First-principles data

Task: estimate the r2SCAN+rVV10 result for Ni3CrO12S2 (P-1, triclinic).
Answer: largest atomic moment 1.67 μB, magnetisation 0.00 T and lead of parallel spins over the best other order -17 meV per magnetic atom

Q: What does hybrid DFT (HSE06) give for Sc2OSe2 (C2/m, monoclinic)?
A: The calculated least direct gap is 2.48 eV and the calculated band gap with spin-orbit coupling is 1.89 eV.

Q: What does hybrid DFT (HSE06) give for Na7O4H (R3m, rhombohedral)?
A: The calculated band gap is 3.07 eV.

Task: estimate the DFT (r2SCAN) result for L12 IrMn3 (Pm-3m, cubic).
Answer: volume 13.9 Å³/atom

Q: What does DFT (r2SCAN) give for NiCu8Ca7O16(001) (Pmm2, orthorhombic) (remark: may be polar)?
A: The surface energy is 1.16 J/m2.

Task: estimate the DFT (r2SCAN) result for Al6Zr7Sc(0001) (P-6m2, hexagonal).
Answer: surface energy 2.07 J/m2

Task: estimate the DFT (r2SCAN) result for TaTiZrLiC2S2 (R3m, rhombohedral).
Answer: net magnetic moment 0.00 μB/atom

Task: estimate the hybrid DFT (HSE06) result for GaInAuAgO4 (P2/c, monoclinic).
Answer: calculated least direct gap 1.42 eV, calculated band gap with spin-orbit coupling 1.32 eV, density 8.60 g/cm³ and energy above competing phases 22 meV/atom

In the lab, In0.75Al0.25P (alloy, P63mc) shows a band gap of 2.05 eV (nanostructure, 300 K, cathodoluminescence).
Task: estimate the DD-RSH-CAM with spin-orbit coupling result for ordered In0.75Al0.25P (P-43m, cubic).
Answer: calculated band gap 2.05 eV

Q: What does r2SCAN+rVV10 give for Sc4GeAs2Te4 (P2/m, monoclinic)?
A: The shear modulus is 35 GPa and the Young's modulus is 86 GPa.

Q: What does DFT (r2SCAN) give for HfSc2N (R-3m, rhombohedral)?
A: The volume is 17.7 Å³/atom.

Q: What does DFT (r2SCAN) give for Co7Ti4Si4 (P-43m, cubic)?
A: The net magnetic moment is 0.34 μB/atom.

Q: What does DFT (r2SCAN) give for Zr5Cd4SnB8 (R3m)?
A: The energy above competing phases is 40 meV/atom and the states at Fermi level is 0.19 per eV per atom.

Q: What does DFT (r2SCAN) give for Zn2Tl3KB4O10 (P-1, triclinic)?
A: The energy above competing phases is 34 meV/atom.

Q: What does hybrid DFT (HSE06) give for Zn16AuGe8Si8As31 (P1, triclinic)?
A: The volume is 22.3 Å³/atom.

Q: What does DFT (r2SCAN) give for a neutral N-site vacancy (V_N) in Nb5Hf11N16 (P-6m2, hexagonal) (μ_N at the N-rich limit)?
A: The formation energy is 1.46 eV.

Q: What does DFT (r2SCAN) give for Sc2GeSe (I41/amd, tetragonal)?
A: The density is 4.83 g/cm³, the energy above competing phases is -5 meV/atom, the cohesive energy is 5.05 eV/atom and the states at Fermi level is 0.14 per eV per atom.

Q: What does DFT (r2SCAN) give for W2TaB2(100) (P4/mbm, tetragonal)?
A: The work function is 4.67 eV.

Q: What does r2SCAN+rVV10 give for Ge7SbTe6 (R-3, rhombohedral)?
A: The net magnetic moment is 0.00 μB/atom.

Task: estimate the r2SCAN+U result for WAgO4 (P-1, triclinic).
Answer: net magnetic moment 0.00 μB/atom

Q: What does DFT (r2SCAN) give for the (110) surface of PdSe (P42/mmc)?
A: The work function is 5.46 eV.

Q: What does DFT (r2SCAN) give for yttrium oxytungstate (C2/c, monoclinic)?
A: The bulk modulus is 130 GPa.

When ScAlO3 (Pnma) is measured, the bulk modulus is 232 GPa (orthorhombic perovskite, 298 K).
Q: What does DFT (r2SCAN) give for orthorhombic perovskite scandium aluminate?
A: The bulk modulus is 228 GPa.

Q: What does DFT (r2SCAN) give for La2LiSbO6 (P21/c, monoclinic)?
A: The shear modulus is 58 GPa and the Young's modulus is 144 GPa.

Q: What does r2SCAN+D4 give for RaSiN2 (Cmce, orthorhombic)?
A: The bulk modulus is 99 GPa.

Task: estimate the DFT (r2SCAN) result for stannous tungstate(100) (Pnma, orthorhombic) (remark: perhaps lowered by a distortion).
Answer: surface energy 0.19 J/m2

Q: What does DFT-PBEsol give for Ti5ScN3(001) (C2/m, monoclinic)?
A: The surface energy is 1.98 J/m2.

Q: What does DFT (r2SCAN) give for the (112) surface of MgAu3 (I4/mmm)?
A: The surface energy is 1.03 J/m2.

Task: estimate the r2SCAN+rVV10 result for Zr5SnB8Bi (P3m1, trigonal).
Answer: net magnetic moment 0.00 μB/atom

Task: estimate the the study of a defect (r2SCAN, against HSE06's band edges) result for a Ni dopant on a Cu site (Ni_Cu) in SnMgCuKS4 (P31, trigonal).
Answer: defect's formation energy in mid-gap, under the growth that favours it 0.57 eV

Q: What does r2SCAN+rVV10 give for Tl6Ti2O7 (R-3)?
A: The net magnetic moment is 0.00 μB/atom.

Task: estimate the hybrid DFT (HSE06) result for AgPrTe2 (P-421m, tetragonal) (remark: 4f levels left out).
Answer: calculated least direct gap 1.51 eV